CsOs2O6 (I41/amd), C substituting for O, 1 in 24 / SevenNet-l3i5 (machine-learned potential) / energy of substitution 3.62 eV
SnPdTh (110) surface (#216), film thickness 14.2 Å / PBEsol / surface energy 1.49 J/m²
TiHfCuSb3 (#25), Hf_Ti⁰ defect, supercell of 24 atoms / PBEsol / DOS near EF (about ±0.4 eV) 0.598 states/eV per atom
SnSi4C5 (#160), H_i⁰ defect, 40-atom simulation cell, with respect to the elemental phases / PET-OMat-S+D3(BJ) (machine-learned potential) / formation enthalpy 0.94 eV
alpha-Ta2C (P-3m1), (10-10) surface, 13.5 Å film / PBE / average nearest-neighbor distance 2.168 Å / z_max − z_min of the slab's atomic positions 12.17 Å / minimum interatomic distance 2.104 Å
Ag3Na2Cl5 (010) surface (#12), film thickness 5.9 Å / PET-OMAD-S (machine-learned potential) / surface energy 0.34 J/m²
TiO2(B) (C2/m), (100) surface, 11.7 Å film / LAK (remark: doubtful: it includes the strain energy of another functional's geometry) / surface energy 0.98 J/m² [lab value: TiO2 (rutile, P42/mnm): mean surface energy = 2.2 J/m² (calorimetry)]
NbZr2C3 (#71) / PBE / V/N 12.4 Å^3/atom
scheelite-type RbTcO4 (I41/a), (001) surface, 9.8 Å film / PBEsol / E_vac − E_CBM 3.92 eV
rutile vanadium(IV) oxide (100) surface (#136), film thickness 6.9 Å / PBE+U / spin polarisation near the Fermi level 100 % / maximum site-projected spin moment 1.621 μB
cotunnite-type barium dichloride (010) surface, film thickness 7.0 Å / PBEsol / calculated energy band gap 5.17 eV
cadmium gallium oxide spinel, Va_O⁰ defect, supercell of 28 atoms / r2SCAN / calculated largest gap near EF 1.068 eV / calculated E_gap (HOMO-LUMO) 1.068 eV [lab value: undoped CdGa2O4 (Fd-3m): band gap = 3.5 eV (powder, diffuse reflectance)]
zinc-blende GaP (F-43m) / r2SCAN / ΔEf -0.53 eV per atom [lab value: formation enthalpy = -24 kcal/mol (298 K)]
SnGeSe2 (#26), atomically thin sheet, 1 monolayer / HSEsol / calculated energy band gap 1.55 eV
ZnMg2O3 (001) surface (#71), film thickness 4.5 Å / PBEsol / average nearest-neighbor distance 2.075 Å / z_max − z_min of the slab's atomic positions 2.984 Å / minimum interatomic distance 2.036 Å
GeHfN2O (Cm) / PBE / ΔEf -1.22 eV per atom
zirconium titanate (#7) / r2SCAN / average distance from Ti to its 5 nearest neighbors 1.937 Å
ZnMgCl4 (#7) / SevenNet-l3i5 (machine-learned potential) / V/N 31.5 Å^3/atom
Al2GaInO6 (#146) / PBEsol (remark: doubtful) / directional harmonic mean hole mass ⟨1/mh*⟩⁻¹ 2.267 m₀
Sn2SiGeO8 (#47) / PBEsol+D3(BJ) / V/N 10.6 Å^3/atom
TiZrSi2 (#11) / LDA / DOS near EF (about ±0.2 eV) 0.289 states/eV per atom
CdSnAsP (I212121) / LDA / calculated energy band gap 0.00 eV
Sc4Pd3PtSb4 (P-43m) / r2SCAN (remark: doubtful: the gap is so narrow that the bands may be inverted) / electron effective mass m* 0.61 m₀
Si2CGe (#31) / r2SCAN (remark: doubtful: it includes the strain energy of another functional's geometry) / ΔEf 0.15 eV per atom
orthorhombic germanium(II) sulfide, atomically thin sheet, 2L / rVV10 / ionization energy 5.12 eV [lab value: GeS (orthorhombic (GeS-type, Pnma)): ionisation energy = 5.7 eV (photoemission)]
CdMgSe2 (11-20) surface (#156), film thickness 8.6 Å / PBE+D3 (remark: doubtful: it includes the strain energy of another functional's geometry) / surface energy 0.47 J/m²
HgCd2S2Se (P3m1), (11-20) surface, 4.2 Å film / HSE06 / ionization energy 6.25 eV
WSBr (#216) / PET-OMat-S (machine-learned potential) (remark: without LO-TO splitting) / highest phonon wavenumber at q = 0 (without LO–TO splitting) 430 cm^-1
Al2Ti4CN (#164), Sn_Al defect, site fraction 1/8 / PBEsol / energy of substitution -0.29 eV
rock-salt NbC (Fm-3m), (001) surface, 9.0 Å film / LDA / electron work function 3.93 eV [lab value: NbC (Fm-3m): work function = 4.02 eV (298 K)]
Ag6InSn (P4/mmm), Hg substituting for In, 1 in 4 / r2SCAN / DOS near EF (about ±0.4 eV) 0.292 states/eV per atom
SnGe (#166) / PBEsol (remark: doubtful) / DOS near EF (about ±0.2 eV) 0.067 states/eV per atom